Simulation summary

With PBE+D3(BJ), we obtain for MoNbS2Se2 [P-6m2] a volume of 19.1 Å³ per atom.

Calculations on an ultrathin sheet of WVSe2Te2 (εxx = +6%, other strain components zero, x ∥ shortest lattice vector) with PET-MAD-S 1.6 (machine-learned potential) yield an E_strained − E_unstrained of 24.62 meV atom⁻¹ and a uniaxial stress (tension positive) of 3.628 N/m.

Calculations on Re3B [Cmcm] (+2% strain applied along the [010] axis) with PET-OMat-S (machine-learned potential) yield a volume of 12.7 Å³ per atom. In the lab, unstrained Re3B (Cmcm) shows a volume of 12.21 Å³/atom (diffraction).

With GFN1-xTB (tight binding), we obtain for SnSi3C2Ge2 [Pm] (external pressure of 5 GPa) (remark: doubtful: it relaxed to a cell whose proportions differ from the given one's by over 8%) a calculated E_gap of 0.00 eV.